Computed values

crystal & symmetry & theory & result & observed \\
\hline
Sc2SnP & R-3m & HISS & compression modulus 85 GPa & - \\
Y$_2$O$_2$Se (yttrium oxyselenide) & P-3m1 & PET-OMAD-S (machine-learned potential) & V/N 16.8 A^3/atom & - \\
MgAgSb (magnesium silver antimonide) & F-43m & PET-OMat-S (machine-learned potential) & V/N 23.5 A^3/atom & MgAgSb (I-4c2): volume 22.27 Å³/atom (diffraction) \\
ordered La$_3$Zn$_2$Al$_{0.5}$Ga$_{0.5}$ & I4/mmm & GGA-PBEsol & lowest zone-center optical phonon frequency (negative if imaginary) 28.75 cm^-1 & - \\